DFT results

BaAu2GeTe4 [I222], Al replacing Ge (Al_Ge), 1 in 4 | HSE | computed maximum bandgap in the neighbourhood of the Fermi energy: 0.350 eV | computed energy separation between the highest filled and lowest empty states: 0.000 eV
Ga2Te2BrI [Cm], neutral Br vacancy, 36-atom cell | HSE06+D3(BJ) | computed maximum bandgap in the neighbourhood of the Fermi energy: 1.212 eV | computed energy separation between the highest filled and lowest empty states: 1.212 eV | total spin magnetic moment of the cell: 1 μ_B | maximum site-projected spin moment: 0.254 μ_B
W2SSe2Te [P3m1], Br replacing Se (Br_Se) (site 2 of 2), 1 in 8 | r²SCAN | computed maximum bandgap in the neighbourhood of the Fermi energy: 0.329 eV | computed energy separation between the highest filled and lowest empty states: 0.000 eV
InAl9Sb10 [P1] | HISS | computed maximum bandgap in the neighbourhood of the Fermi energy: 1.868 eV | computed energy separation between the highest filled and lowest empty states: 1.868 eV
Cd3Se2Te [I-4m2], neutral Te self-interstitial (Te_i), 30-atom cell | r2SCAN0 | computed maximum bandgap in the neighbourhood of the Fermi energy: 2.247 eV | computed energy separation between the highest filled and lowest empty states: 2.247 eV
In2SiS3 [P-1] | HSE | computed maximum bandgap in the neighbourhood of the Fermi energy: 2.034 eV | computed energy separation between the highest filled and lowest empty states: 2.034 eV
Ba2La2ZnW2O12 [R-3] | HSE | computed maximum bandgap in the neighbourhood of the Fermi energy: 4.752 eV | computed energy separation between the highest filled and lowest empty states: 4.752 eV; vs lab value: band gap 3.75 eV (powder, diffuse reflectance)
CuCNS [P63mc], Ti substituting for Cu, 1 in 8 | HSE | computed maximum bandgap in the neighbourhood of the Fermi energy: 0.988 eV | computed energy separation between the highest filled and lowest empty states: 0.988 eV | total spin magnetic moment of the cell: 3 μ_B | maximum site-projected spin moment: 1.730 μ_B; vs lab value: undoped CuCNS (P63mc): band gap 3.6 eV
Mg3Zn4O7 [Imm2] | r2SCAN0 | computed maximum bandgap in the neighbourhood of the Fermi energy: 4.465 eV | computed energy separation between the highest filled and lowest empty states: 4.465 eV
GeBi2Te4 [R-3m], Zr substituting for Bi, 1 in 8 | rVV10 | computed maximum bandgap in the neighbourhood of the Fermi energy: 0.758 eV | computed energy separation between the highest filled and lowest empty states: 0.000 eV; vs lab value: undoped GeBi2Te4 (R-3m): band gap 0.2 eV (0 K)
alpha-Si3N4, Mn replacing Si (Mn_Si) (site 1 of 2), 1 in 24 | HSE | computed maximum bandgap in the neighbourhood of the Fermi energy: 1.983 eV | computed energy separation between the highest filled and lowest empty states: 1.983 eV | total spin magnetic moment of the cell: 3 μ_B | maximum site-projected spin moment: 2.632 μ_B; vs lab value: undoped Si3N4 (P31c): optical gap 5.6 eV (powder, diffuse reflectance edge)
orthorhombic ZnSiN2 [Pna2_1], Ta replacing Zn (Ta_Zn), 1 in 8 | DFT-LDA (remark: doubtful) | computed maximum bandgap in the neighbourhood of the Fermi energy: 2.956 eV
NbCl2BrI [Immm], S replacing Cl (S_Cl), 1 in 12 | HSE06+D3(BJ) | computed maximum bandgap in the neighbourhood of the Fermi energy: 1.654 eV | computed energy separation between the highest filled and lowest empty states: 1.654 eV | total spin magnetic moment of the cell: 1 μ_B | maximum site-projected spin moment: 0.549 μ_B
Zn2SnSiN4 [I-4], Fe replacing Sn (Fe_Sn), 1 in 5 | HSE | computed maximum bandgap in the neighbourhood of the Fermi energy: 2.241 eV | computed energy separation between the highest filled and lowest empty states: 0.000 eV | total spin magnetic moment of the cell: 4 μ_B | maximum site-projected spin moment: 3.649 μ_B
SrPb2Te3 [P-3m1], neutral Sr-on-Pb antisite (Sr_Pb), 24-atom cell | GW (G₀W₀@r2SCAN) | computed maximum bandgap in the neighbourhood of the Fermi energy: 2.073 eV | computed energy separation between the highest filled and lowest empty states: 2.073 eV
M'-GdTaO4 | HSE (remark: doubtful: the step to a band edge, which was taken from another method's bands, may not hold here) | computed maximum bandgap in the neighbourhood of the Fermi energy: 5.718 eV | computed energy separation between the highest filled and lowest empty states: 5.718 eV
Al2CO [R-3m], Sn replacing Al (Sn_Al) (next to 6 C), 1 in 16 | HSE | computed maximum bandgap in the neighbourhood of the Fermi energy: 1.558 eV | computed energy separation between the highest filled and lowest empty states: 0.000 eV
WMoSe3Te [P-6m2], neutral Se-on-W antisite (Se_W), 48-atom cell | HSE | computed maximum bandgap in the neighbourhood of the Fermi energy: 0.347 eV | computed energy separation between the highest filled and lowest empty states: 0.317 eV
Ba2MgF6 [P-3m1], O replacing F (O_F), 1 in 18 | HSE | computed maximum bandgap in the neighbourhood of the Fermi energy: 4.282 eV | computed energy separation between the highest filled and lowest empty states: 3.802 eV | total spin magnetic moment of the cell: 1 μ_B | maximum site-projected spin moment: 0.859 μ_B
MgCdZnSe3 [P3m1], neutral Se vacancy (next to 3 Cd and 1 Zn), 48-atom cell | HSE | computed maximum bandgap in the neighbourhood of the Fermi energy: 1.928 eV | computed energy separation between the highest filled and lowest empty states: 1.928 eV
CsCOF3 [P2_1/c], Al replacing C (Al_C), 12.5% Al | HSE | computed maximum bandgap in the neighbourhood of the Fermi energy: 4.289 eV | computed energy separation between the highest filled and lowest empty states: 3.227 eV | total spin magnetic moment of the cell: 1 μ_B | maximum site-projected spin moment: 0.785 μ_B
Al3NP2 [P-4m2], neutral P-on-Al antisite (P_Al) (site 2 of 3), 48-atom cell | r2SCAN+D4 | computed maximum bandgap in the neighbourhood of the Fermi energy: 0.572 eV | computed energy separation between the highest filled and lowest empty states: 0.000 eV
Mg3Zn5S5Se3 [P3m1], neutral Zn-site vacancy (V_Zn) (site 2 of 5), 48-atom cell | r2SCAN+D3(BJ) | computed maximum bandgap in the neighbourhood of the Fermi energy: 2.288 eV | computed energy separation between the highest filled and lowest empty states: 0.000 eV
Li4HF3 [Pm-3m], neutral H-site vacancy (V_H), 32-atom cell | HSE12s | computed maximum bandgap in the neighbourhood of the Fermi energy: 4.100 eV | computed energy separation between the highest filled and lowest empty states: 2.204 eV | total spin magnetic moment of the cell: 1 μ_B | maximum site-projected spin moment: 0.017 μ_B